DFT results

hcp elemental lithium (P6$_{3}$/mmc) by DFT-LDA → volume per atom 19.1 Å³ per atom; vs experimental value: volume = 21.34 Å³/atom (78 K, diffraction)